Simulation summary

At the DFT-r2SCAN level, AuInAg (R-3m) shows a V/N of 22 Å³/atom.
At the DFT-r2SCAN level, Cd4S2SeTe (Cm, no. 8) (remark: doubtful) shows a static relative permittivity of 10.
According to DFT-PBEsol, CsRb3Br8 (cesium rubidium bromide) (Cm, no. 8) (remark: doubtful) has a directionally averaged hole effective mass (harmonic mean) of 0.581 m0.
According to PBEsol on HSE06 bands + spin-orbit coupling, YAgSe2 (yttrium silver selenide) (P3m1, no. 156) has a μ_n (directional avg., T = 300 K) of 22.67 cm²/(V s), an ab-plane electron mobility μ_e at T = 300 K of 25.29 cm²/(V s), an electron mobility along the c axis at 300 K of 17.42 cm²/(V s), a direction-averaged hole drift mobility at 300 K of 39.34 cm²/(V s), a basal-plane μ_p at 300 K of 38.21 cm²/(V s) and a hole mobility along the c axis at 300 K of 41.59 cm²/(V s).
According to DFT (LDA), BiO2 (bismuth dioxide) (C2/c, no. 15) has a lowest optical phonon frequency at Γ (imaginary shown as negative) of 57.42 cm⁻¹.
At the DFT-r2SCAN level, Mg3ScS4 (magnesium scandium sulfide) (Cmmm, no. 65) shows a V/N of 18 Å³/atom.
According to DFT (LDA), MgCd4S2Se3 (R3m) has a conduction-band effective mass of 0.08 m0.
According to rev-vdW-DF2, ScPd2Ga intermetallic (P4/mmm, no. 123) has a V/N of 16 Å³/atom. Experiment gives ScPd2Ga (Fm-3m) a volume of 15.97 Å³/atom (diffraction).
According to DFT-r2SCAN, W4Nb3Mo intermetallic (Cm, no. 8) has a DOS near E_F (about ±0.4 eV) of 0.524 states/eV per atom, a maximum phonon frequency at Γ (simulation cell) of 280.9 cm⁻¹ and a mixing energy relative to WMo and WNb in the P21/m structure of -32.80 meV/atom.
At the N12 level, Nb2PtPd intermetallic (I4/mmm, no. 139) (lattice fixed to that of Nb2PtNi) shows a DOS near E_F (about ±0.2 eV) of 0.679 states/eV per atom and an average Fermi velocity of 5.621 10⁵ m/s.
At the DFT-HSE06 level, Nb2PdSi2 (niobium palladium silicide) (Immm, no. 71) shows a formation energy of -0.8 eV/atom.
At the DFT-r2SCAN level, CuF3 (copper(III) fluoride) (R-3c, no. 167) (remark: without LO-TO splitting) shows a top zone-centre optical mode of 576 cm⁻¹.
According to DFT-HSE06, Zr3AuAl3Si2 (P-62m) has a formation energy of -0.7 eV/atom.
At the PET-MAD-S 1.6 (machine-learned potential) level, V2AuCu intermetallic (P4mm, no. 99) shows a G_Hill of 63.29 GPa, a Young's modulus (Voigt–Reuss–Hill average) of 169.0 GPa, an elastic stiffness constant C11 of 216.9 GPa, an elastic stiffness constant C12 of 164.7 GPa, an elastic stiffness constant C13 of 130.4 GPa and an elastic stiffness constant C33 of 254.5 GPa.
According to DFT-r2SCAN, SrHgSi (strontium mercury silicide) (P63/mmc, no. 194) ([0001] axis strained uniaxially by +1.6%) has a V/N of 26 Å³/atom.
According to MS-PBEl, Zr3CuAu2Ga3Sn3 (P-1, no. 2) has a formation energy of -0.5 eV/atom.
According to B3LYP, ZrSi2C3 (Imm2, no. 44) (remark: doubtful) has a calculated energy band gap of 1.7 eV.
According to TM, L10 NiPt has a V/N of 13 Å³/atom.
According to DFT-PBEsol, Ca2Zn4S5Se (P3m1) has a conduction-band effective mass of 0.18 m0.
At the DFT (LDA) level, NbRuAs (F-43m) shows a V/N of 17 Å³/atom.
At the LDA (VWN) level, Fe3Co4Ge (P4/mmm) (at 2 GPa) shows a magnetic moment of 1.8 μB/atom.
At the r²SCAN+SOC level, ScHfCu4 intermetallic (P4/mmm, no. 123) shows a V/N of 15 Å³/atom.
According to DFT (LDA), Ir2Si (Fm-3m) (remark: without LO-TO splitting) has a top zone-centre optical mode of 396 cm⁻¹.
At the DFT (LDA) level, MgSc2Co2 intermetallic (Immm, no. 71) (at a pressure of 1.5 GPa) shows a DOS near E_F (about ±0.2 eV) of 0.697 states/eV per atom.
At the MACE-MPA-0 (machine-learned potential) level, GaBPSb (I212121) shows a Debye characteristic temperature from elastic data of 313.6 K.
At the DFT-HSE06 level, Pb4SSe2Te (R3m, no. 160) (remark: without LO-TO splitting) shows a top zone-centre optical mode of 200 cm⁻¹.
According to EAM (force field), Co2AuCu (P4/mmm) (remark: doubtful: it relaxed to a cell whose proportions differ from the given one's by over 8%) has a G_Hill of 46.22 GPa, a Young's modulus (Voigt–Reuss–Hill average) of 125.8 GPa, an elastic stiffness constant C11 of 177.1 GPa, an elastic stiffness constant C12 of 132.2 GPa, an elastic stiffness constant C13 of 136.0 GPa and an elastic stiffness constant C33 of 192.1 GPa.
At the DFT-HSE06 level, TaCuSn (P63/mmc) (remark: without LO-TO splitting) shows a top zone-centre optical mode of 203 cm⁻¹.
At the rVV10 level, AlGa2P3Ge3S3 (P31m, no. 157) shows a B_0 of 36 GPa.
According to SevenNet-l3i5 (machine-learned potential), MgCo2P2 (I4/mmm) has an elastic stiffness constant C44 of 35.42 GPa, a Poisson's ratio (Voigt–Reuss–Hill average) of 0.360, a polycrystalline longitudinal sound velocity of 6.406 km/s, a transverse acoustic velocity v_T in polycrystalline form of 2.996 km/s and a Debye characteristic temperature from elastic data of 429.3 K.
According to DFT-HSE06, AgLiTe (Pnma) has a calculated minimum vertical band gap of 1.593 eV.
According to DD-RSH-CAM, CsRbLi4Cl6 (cesium rubidium lithium chloride) (C2/m, no. 12) has a calculated minimum vertical band gap of 8.740 eV.